First-principles data

Task: estimate the rev-vdW-DF2 result for Ta3SBr7 [Cm] (+3% uniaxial strain along [010]).
Answer: reflectance at 589 nm 24.68 %, refractive index n (λ = 589 nm) 2.936, Im(ñ) at 589 nm 0.317, refractive index n (λ = 193 nm) 2.512 and Im(ñ) at 193 nm 1.706

Q: What does MS0 give for Cs4CdIn2Cl12 [R-3m, rhombohedral]?
A: The me* is 0.38 mₑ.

Task: estimate the PBEsol result for Pt5Al3 [Cmmm, orthorhombic].
Answer: lowest optical phonon frequency at Γ (imaginary shown as negative) 44.49 cm-1

Q: What does SCAN+rVV10 give for KCd2Hg2Sb3 [R-3m, rhombohedral] (constrained to the KCd2Hg2As3 lattice)?
A: The computed band-gap energy is 0.0 eV.

Task: estimate the r2SCAN result for SrPd5Ge2 [Immm] (+2.4% biaxial strain in the (001) plane).
Answer: average volume per atom 18 Å³ per atom

Task: estimate the PBEsol result for Ta2Nb4As3Bi3 [Cm, monoclinic] (+1.5% equibiaxial strain in (100)).
Answer: D(E) averaged from about 0.4 eV below to about 0.4 eV above EF 0.412 states/eV per atom, elastic strain energy 6.477 meV atom⁻¹ and average in-plane stress (σxx + σyy)/2 (tensile > 0) 3.586 GPa

Q: What does TPSSh give for BaF2 [P6_3/mmc, hexagonal] (at 12 gigapascals)?
A: The computed lowest direct band-gap energy E_dir is 7.224 eV and the median optical transition energy is 14.77 eV.
In experiments on BaF2 (Fm-3m) at ambient pressure, the smallest direct gap is 11.0 eV (far-UV reflectance).

Q: What does PET-OMat-S (machine-learned potential) give for IrPtNi4Al6 [I4mm, tetragonal]?
A: The second-order elastic constant C44 is 110.6 GPa, the Poisson's ratio νH in the Hill approximation is 0.361, the speed of sound (longitudinal, polycrystalline) is 5.356 km/s, the transverse sound velocity vt of the polycrystalline aggregate is 2.499 km/s and the elastic Debye temperature θD is 357.4 K.

Q: What does Stillinger-Weber (force field) give for ordered Hg0.75Zn0.25S [Amm2, orthorhombic] (remark: without LO-TO splitting)?
A: The maximum zone-center phonon frequency (no LO-TO splitting) is 416 cm-1.

Task: estimate the r2SCAN+D3(BJ) result for ordered PtSe1.2Te0.8 [P-3m1, trigonal] (uniaxially strained by -0.75% along [1-100]).
Answer: mean transverse strain ε_trans 0.435 %

Q: What does PBEsol give for Ba2Ga3Al4Ge [P-4m2] (+4.5% biaxial strain in the (001) plane) (remark: doubtful)?
A: The elastic strain energy is 26.14 meV atom⁻¹.

Task: estimate the SevenNet-l3i5 (machine-learned potential) result for AlNbO4 [Cmcm, orthorhombic] (remark: without LO-TO splitting).
Answer: maximum zone-center phonon frequency (no LO-TO splitting) 924 cm-1

Q: What does HSE06 give for ZnAl4Sb4S [R3m, rhombohedral] (constrained to the ZnAl4As4S lattice)?
A: The mean nearest-neighbour distance is 2.402 angstrom and the ⟨dNN⟩ (Sb site, 4-fold coordination) is 2.477 angstrom.

Task: estimate the HSE06 result for BaMnAs2O8 [C2/m, monoclinic].
Answer: heat of formation -1.8 eV per atom

Q: What does r2SCAN give for enargite-type Cu3PSe4 (under uniaxial strain of +3% in the [100] direction, other dimensions fixed)?
A: The mean nearest-neighbour distance is 2.331 angstrom, the smallest first-neighbour distance of phosphorus is 2.273 angstrom and the longest P–neighbour distance in the first coordination sphere is 2.301 angstrom.

Task: estimate the r2SCAN result for Ag2GaAsSe4 [I-4, tetragonal].
Answer: average volume per atom 26 Å³ per atom

Task: estimate the PET-MAD-S 1.6 (machine-learned potential) result for LiAg3Cd2Ge2S4Se4 [C2, monoclinic].
Answer: heat of formation -0.5 eV per atom

Q: What does LDA give for Zr3N4 [R-3m, rhombohedral] (remark: doubtful: it includes the strain energy of another functional's geometry)?
A: The ΔE (vs. I-43d phase) is 54.60 meV atom⁻¹.

Q: What does r2SCAN give for In2Al2NAs3 [Pmm2, orthorhombic] (under uniaxial strain of +2% in the [001] direction, other dimensions fixed)?
A: The mean nearest-neighbour distance is 2.269 angstrom, the smallest first-neighbour distance of aluminum is 1.911 angstrom and the longest Al–neighbour distance in the first coordination sphere is 1.911 angstrom.

Q: What does LDA give for Ti2Zn3Rh3 [R-3m, rhombohedral]?
A: The computed band-gap energy is 0.0 eV.

Q: What does PBEsol+U give for Mg2MoInO6 [R3, rhombohedral] ((0001) plane strained biaxially by +2%, remaining dimensions unchanged)?
A: The highest spin moment of any atom is 1.062 Bohr magnetons.

Q: What does r2SCAN give for ScGe2 [Cmcm, orthorhombic] (applied [100]–[001] shear of +1.12%)?
A: The computed band-gap energy is 0.0 eV.
In experiments on unstrained ScGe2 (Cmcm), the band gap is 0 eV (a metal, no gap).

Q: What does r2SCAN+SOC give for Nb2VW3 [P4/mmm]?
A: The average volume per atom is 16 Å³ per atom.

Q: What does TASK give for MgAgAlTe3 [Cm, monoclinic] (remark: doubtful)?
A: The me* is 0.27 mₑ.